First-principles data

## NiTaGe (space group P-6m2, hexagonal)
MACE-MPA-0 (machine-learned potential) results
average volume per atom: 14.2 Å³ per atom

## L10 PtCo, [110] axis strained uniaxially by +2.4%
r2SCAN results
average volume per atom: 13.4 Å³ per atom
measured: unstrained PtCo (P4/mmm): volume 13.34 Å³/atom (diffraction)